Computed values

Task: estimate the r²SCAN result for Heusler SnFeRu2.
Answer: maximum on-site magnetic moment 3.35 μ_B, μ0M 0.86 T and magnitude of the spin polarisation P at the Fermi energy 8 %
In the lab, SnFeRu2 (Fm-3m) shows an ordered moment of 3.16 μB (for Fe, at 15 K, by neutron diffraction, on a powder) and a saturation moment per atom of 0.825 μB (Heusler, 77 K, in a field of 7 kOe).

Task: estimate the r²SCAN result for V8O16H10S (P-1) (remark: the magnetic order is undecided).
Answer: maximum on-site magnetic moment 1.57 μ_B, μ0M 0.56 T and energy of the lowest non-ferromagnetic order relative to the ferromagnetic state 0.4 meV per magnetic atom

Q: What does r2SCAN+U give for CrFeLi2O4 (Imma)?
A: The maximum on-site magnetic moment is 3.97 μ_B, the μ0M is 0.33 T and the energy of the lowest non-ferromagnetic order relative to the ferromagnetic state is -46 meV per magnetic atom.

Task: estimate the r²SCAN result for Sc2Ti3Si4 (Pnma) (remark: the magnetic order is undecided).
Answer: maximum on-site magnetic moment 0.38 μ_B, μ0M 0.09 T, magnitude of the spin polarisation P at the Fermi energy 17 % and energy of the lowest non-ferromagnetic order relative to the ferromagnetic state 4 meV per magnetic atom

Q: What does r²SCAN give for BiNb2O6 (Pnma) (remark: the magnetic order is undecided)?
A: The maximum on-site magnetic moment is 0.24 μ_B, the μ0M is 0.10 T, the magnitude of the spin polarisation P at the Fermi energy is 100 % and the energy of the lowest non-ferromagnetic order relative to the ferromagnetic state is 1 meV per magnetic atom.

Q: What does r²SCAN give for CoFe2 (I4/mmm)?
A: The maximum on-site magnetic moment is 2.94 μ_B, the μ0M is 2.52 T, the magnitude of the spin polarisation P at the Fermi energy is 13 % and the energy of the lowest non-ferromagnetic order relative to the ferromagnetic state is 279 meV per magnetic atom.
As measured, CoFe2 (phase not stated) has a saturation magnetisation of 2.43 T (298 K, saturation induction, approximate composition).

Task: estimate the r²SCAN result for CoMo2As3 (P6_3/mmc) (remark: the magnetic order is undecided).
Answer: maximum on-site magnetic moment 0.22 μ_B, μ0M 0.00 T, magnitude of the spin polarisation P at the Fermi energy 0.00 % and energy of the lowest non-ferromagnetic order relative to the ferromagnetic state -1 meV per magnetic atom

Q: What does r2SCAN+rVV10 give for Ni3Sn2Ir4Te6 (P-3m1) (remark: the magnetic order is undecided)?
A: The maximum on-site magnetic moment is 0.26 μ_B, the μ0M is 0.00 T, the magnitude of the spin polarisation P at the Fermi energy is 0.00 % and the energy of the lowest non-ferromagnetic order relative to the ferromagnetic state is -1 meV per magnetic atom.

Q: What does r²SCAN give for CoCr2B2 (Cmmm)?
A: The maximum on-site magnetic moment is 1.80 μ_B, the μ0M is 1.15 T, the magnitude of the spin polarisation P at the Fermi energy is 16 % and the energy of the lowest non-ferromagnetic order relative to the ferromagnetic state is 5 meV per magnetic atom.

Task: estimate the r²SCAN result for Ti2Al3Y3O12 (Ia-3d) (remark: the magnetic order is undecided).
Answer: maximum on-site magnetic moment 0.70 μ_B, μ0M 0.10 T and energy of the lowest non-ferromagnetic order relative to the ferromagnetic state 0.0 meV per magnetic atom

Task: estimate the r²SCAN result for CsCe24O48 (C2/m) (remark: the magnetic order is undecided).
Answer: maximum on-site magnetic moment 0.12 μ_B, μ0M 0.01 T and magnitude of the spin polarisation P at the Fermi energy 80 %

Task: estimate the HSE result for Mg7Co2O9 (Cmmm).
Answer: maximum on-site magnetic moment 2.59 μ_B, μ0M 0.00 T and energy of the lowest non-ferromagnetic order relative to the ferromagnetic state -81 meV per magnetic atom

Task: estimate the r2SCAN+rVV10 result for GaIn6GdSe20 (P2_1) (remark: the magnetic order is undecided).
Answer: maximum on-site magnetic moment 6.98 μ_B, μ0M 0.10 T and energy of the lowest non-ferromagnetic order relative to the ferromagnetic state 0.0 meV per magnetic atom

Q: What does r2SCAN+U give for Cr7Al7TlGeSb8O48 (Cmm2) (remark: the magnetic order is undecided)?
A: The maximum on-site magnetic moment is 1.79 μ_B, the μ0M is 0.22 T and the energy of the lowest non-ferromagnetic order relative to the ferromagnetic state is 0.0 meV per magnetic atom.

Q: What does r²SCAN give for SnCo (P6/mmm)?
A: The maximum on-site magnetic moment is 1.11 μ_B, the μ0M is 0.00 T, the magnitude of the spin polarisation P at the Fermi energy is 0.00 % and the energy of the lowest non-ferromagnetic order relative to the ferromagnetic state is -27 meV per magnetic atom.

Task: estimate the r²SCAN result for Fe2RuRh (Fm-3m).
Answer: maximum on-site magnetic moment 3.40 μ_B, μ0M 1.96 T, magnitude of the spin polarisation P at the Fermi energy 60 % and energy of the lowest non-ferromagnetic order relative to the ferromagnetic state 27 meV per magnetic atom